DFT results

DFT (PBEsol) predicts that monoclinic FeCoNi$_2$B$_4$ (space group Pm, No. 6) has a N(E) within ~0.2 eV of E$_F$ of 0.413 states/eV per atom.
PBE0@PBE gives tetragonal Ba$_2$Zr$_6$BCl$_{17}$ (space group I4/m, No. 87) (at 0.5 GPa) a computed E$_g$ (direct) of 2.452 eV.
LAK predicts that hexagonal Sc$_2$LuAlO$_6$ (space group P-6m2, No. 187) (at 1.5 GPa) has a reciprocal of the direction-averaged inverse hole effective mass of 1.238 m₀.
DFT (PBEsol) gives orthorhombic HfZrVN$_3$ (space group Imm2, No. 44) ((001) biaxial strain, ε = +2%) a maximum first-shell bond length around nitrogen of 2.265 Å and a lattice strain perpendicular to the (001) planes of -1.450 %.
PBE0 gives hexagonal InScO$_3$ (space group P6$_3$/mmc, No. 194) a computed VBM–CBM gap of 4.66 eV.
DFT (PBEsol) gives trigonal ZrMoCN (space group P-3m1, No. 164) ((0001)-plane biaxial strain: +3%, cell clamped out of plane) an average nearest-neighbour interatomic distance of 2.261 Å, a shortest Zr–X distance (X in the first shell) of 2.346 Å and a maximum first-shell bond length around zirconium of 2.390 Å.
DFT (PBEsol) gives MnZn4 (space group Im-3m) (remark: not the ground state; doubtful) a magnetization M of 0.00 Bohr magnetons per atom.
PBE+U gives orthorhombic NaMnNO$_4$ (space group Pnma, No. 62) a magnetization M of 0.00 Bohr magnetons per atom.
DFT (PBEsol) predicts that tetragonal Fe$_7$CoNi$_6$ (space group P4/mmm, No. 123) (ε_[001] = -2.4%, uniaxial) has a magnetization M of 1.63 Bohr magnetons per atom.
DFT (PBE) gives L21 Ni$_2$MnIn a magnetization M of 1.06 Bohr magnetons per atom. As measured, it has a saturation moment per atom of 1.143 μB (low-temperature magnetization).
DFT (PBE) predicts that orthorhombic ordered Sn$_{0.5}$Si$_{0.5}$O$_2$ (space group Pmn2$_1$, No. 31) ((001) biaxial strain, ε = -0.5%) has a reciprocal of the direction-averaged inverse hole effective mass of 1.601 m₀, a strain energy of 0.622 meV per atom and an average in-plane stress (tensile positive) of -1.754 GPa.
DFT (PBEsol) predicts that Mg4SnN4 (space group P-43m) has a bulk modulus B of 118 GPa.
DFT (LDA) predicts that trigonal Hf$_5$NbCN$_5$ (space group P3m1, No. 156) has a N(E) within ~0.4 eV of E$_F$ of 0.300 states/eV per atom.
DFT (PBEsol) gives α-lithium oxide (at 6 GPa) a reciprocal of the direction-averaged inverse hole effective mass of 1.293 m₀.
optB88-vdW predicts that CdI2-type magnesium iodide (space group P-3m1, No. 164) ((0001)-plane biaxial strain: +1.6%, cell clamped out of plane) (remark: without LO-TO splitting) has a maximum zone-center phonon frequency (no LO-TO splitting) of 259 cm⁻¹.
DFT (PBEsol) predicts that cubic PtLiSi (space group F-43m, No. 216) ((001) biaxial strain, ε = +1%) has a wavenumber of the lowest-lying optical phonon at the Brillouin zone centre (negative if imaginary) of 259.4 cm⁻¹.